formula; symmetry; functional; volume [Å3/atom]; experiment
HgTcO₄Cl; C2/m; r2SCAN+rVV10; 18.8; -
Ca8IrAu2; Cm; r²SCAN; 31.5; -
SrCaNiZn; R3m; r2SCAN+rVV10; 28.4; -
C₄H₈N₂O; P2₁/c; r2SCAN+rVV10; 7.7; volume = 8.39 Å³/atom (298 K, diffraction)
Sc₆O₅N; C2/m; r²SCAN; 11.1; -
Rb₂NbBr₈; C2/m; r2SCAN+rVV10; 39.2; -
SrAg₂(CO₃)₂; P3̄; r2SCAN+rVV10; 13.9; -
K₃AcPu₂O₉; C2; r2SCAN+U; 16.9; -
Fe₅Co₂; R3̄m; r²SCAN; 11.5; -
Y4AgBiS8; R3m; r2SCAN+rVV10; 26.0; -
TiIr₆Al₅; Immm; r²SCAN; 13.7; -
BaPt₂GaSn; P4/nmm; r²SCAN; 22.8; -
CeScSi₃; Cmcm; r²SCAN; 19.3; -
NbN2F5; Imm2; r2SCAN+rVV10; 16.0; -
CsAgLaBr₅; C2/c; r2SCAN+rVV10; 38.3; -
Y₅CTe₅; C2/m; r2SCAN+rVV10; 28.7; -
Tl₄TiSe₄; P2₁/c; r2SCAN+rVV10; 30.3; -
Fr₂InGaI₆; Fm3̄m; r2SCAN+rVV10; 42.8; -
Y2PtCuAl4; Amm2; r²SCAN; 18.5; -
K₂Na₂LiReO₆; C2/m; r²SCAN; 13.2; -
NaLiNpO4; Imma; r²SCAN; 13.3; -
Sc₅BSe₄; I4/m; r²SCAN; 19.5; -
MnNi14Cu; P4/mmm; r²SCAN; 10.7; -
Ba2AgAu4Ge3; P-4m2; r²SCAN; 23.1; -